First-principles data

formula  symmetry  system  experiment  functional  remark  result
orthorhombic ordered CdS₀.₇₅Se₀.₂₅  Amm2, orthorhombic  arsenic replacing selenium (As_Se), sublattice concentration 1/4  -  DFT (PBE)  -  total magnetic moment per cell 0.926 Bohr magnetons; maximum local spin moment 0.216 Bohr magnetons
trigonal CaV₂As₂(112̄0) surface  P3̄m1, trigonal  7.9-Å-thick slab  -  DFT (PBEsol)  doubtful: it includes the strain energy of another functional's geometry  surface energy per unit area 1.28 J/m^2
HfGeSi4N8  Pm  -  -  DFT (PBE)  -  electron effective mass 0.64 m_e
trigonal Y₂CH₂  P3̄m1, trigonal  silicon replacing carbon (Si_C), sublattice concentration 1/6  -  DFT (r2SCAN)  -  substitution energy 1.07 eV
hcp Fe(0001) surface  -  21.1-Å-thick slab  Fe (phase not stated): mean surface energy = 2.1 J/m² (generally measured just below melting point)  MEAM (force field)  -  surface energy per unit area 2.11 J/m^2
Sb2InP3  P-6m2  -  -  PBE+D3(BJ)  doubtful  mean density of states in a window of roughly ±0.2 eV centred on E_F 0.341 states/eV per atom
HfWCN  P3m1  (11-20) surface, 7.4 Å film  -  DFT (PBEsol)  -  average nearest-neighbor distance 2.099 Å; slab thickness d between the centres of the outermost atoms 6.058 Å; smallest interatomic separation 1.985 Å
In2SeS  R3m  -  -  PBE+D3(BJ)  -  lattice parameter a 3.960 Å; c 24.54 Å
B6As  R-3m  (10-11) surface, 9.7 Å film  -  DFT (PBEsol)  -  surface energy per unit area 2.83 J/m^2
trigonal ZrSeTe  P3m1, trigonal  -  -  DFT-LDA  -  mean density of states in a window of roughly ±0.4 eV centred on E_F 0.266 states/eV per atom
rock-salt PbSe  Fm-3m  -  longitudinal speed of sound = 3200 m/s (300 K, ultrasonic pulse-echo), transverse speed of sound = 1.76 km/s (NaCl type), Debye temperature = 153 K (rock salt, ceramic, calorimetric, low-temperature heat capacity)  PET-OMAD-S (machine-learned potential)  -  isotropic aggregate V_P 3.027 km/s; S-wave velocity of the polycrystalline material 1.609 km/s; Debye characteristic temperature from elastic data 175.4 K
rhombohedral NbSiC₂(112̄0) surface  R3m, rhombohedral  4.8-Å-thick slab  -  DFT (PBE)  -  vacuum work function 4.25 eV
orthorhombic ScVGe₂(1 0 0) surface  Pmn2₁, orthorhombic  5.6-Å-thick slab  -  DFT (PBEsol)  -  vacuum work function 3.84 eV
Mg2Sb3  P-3m1  (11-20) surface, 7.2 Å film  -  DFT (PBE)  -  surface energy per unit area 0.37 J/m^2
monoclinic ordered Al₀.₁₂₅In₀.₂₅Ga₀.₆₂₅As  Cm, monoclinic  -  -  DFT (r2SCAN)  -  calculated band gap 0.72 eV
monoclinic Ba₂BiPbO₆  C2/m, monoclinic  -  -  DFT (PBE)  -  atomic volume 16.7 Å3/atom
NiAs-type MnTe(112̄0) surface  -  8.4-Å-thick slab  -  DFT (PBEsol)  not the ground state; doubtful: it includes the strain energy of another functional's geometry  surface energy per unit area 0.68 J/m^2
YAlO3  R-3c  (11-20) surface, 7.9 Å film  -  DFT (PBEsol)  -  average nearest-neighbor distance 1.930 Å; slab thickness d between the centres of the outermost atoms 7.138 Å; smallest interatomic separation 1.824 Å
Sc4InAl3N8  P2/m  -  -  DFT (PBE)  doubtful: it includes the strain energy of another functional's geometry  heat of formation -1.43 eV atom⁻¹
C49 TiSi₂(0 0 1) surface  -  5.3-Å-thick slab  -  DFT (PBEsol)  -  surface energy per unit area 1.95 J/m^2
monoclinic Te₅Se(1 0 0) surface  C2, monoclinic  5.9-Å-thick slab  -  hybrid DFT (HSE06)  -  ionisation energy 5.56 eV
AgCl  -  (110) film, about 10 Å thick, with Cu for the outermost Ag  -  DFT (PBEsol)  -  E_vac − E_CBM 5.32 eV
rhombohedral CdInAlO₄(112̄0) surface  R3m, rhombohedral  5.0-Å-thick slab  -  DFT (PBE)  -  ionisation energy 5.59 eV
MgPbO2  P4mm  sheet, 2 layers  -  HSE06@PBE  doubtful  E_vac − E_CBM 2.09 eV
cubic Si₄Ge₃C  P4̄3m, cubic  neutral carbon on the germanium site (C_Ge), 32-site supercell  -  DFT (PBE)  -  mean density of states in a window of roughly ±0.4 eV centred on E_F 0.111 states/eV per atom
trigonal ordered In₀.₇₅Ga₀.₂₅P  P3m1, trigonal  neutral vacancy on the phosphorus sublattice (V_P) (site 3 of 8), 48-site supercell  -  DFT (PBEsol)  doubtful: the moment doesn't fit the electron count, so bands are partly filled on this k-mesh  total magnetic moment per cell 0.556 Bohr magnetons; maximum local spin moment 0.069 Bohr magnetons
antifluorite Mg₂Pb(1 1 1) surface  -  15.9-Å-thick slab  -  DFT (PBE)  -  vacuum work function 3.35 eV
triclinic ordered Sn₀.₃₇₅Si₀.₆₂₅  P1, triclinic  aluminum replacing silicon (Al_Si) (site 4 of 5), sublattice concentration 1/20  -  PET-OMAD-S (machine-learned potential)  -  substitution energy -0.32 eV
hexagonal-diamond Ge  P63/mmc  -  -  DFT (r2SCAN)  doubtful: the gap is so narrow that the bands may be crossed or inverted  calculated E_g (direct) 0.069 eV
trigonal NiCuAl₄  P3m1, trigonal  mercury replacing aluminum (Hg_Al) (next to 3 Ni), sublattice concentration 1/16  -  DFT (PBEsol)  -  substitution energy 0.91 eV
R8 Sn(112̄0) surface  R3̄, rhombohedral  H-terminated 7.0 Å slab  -  DFT (PBEsol)  -  ionisation energy 4.71 eV
cristobalite-like GeSe₂(1 1 0) surface  I4̄2d, tetragonal  10.2-Å-thick slab  -  DFT (PBEsol)  -  ionisation energy 6.06 eV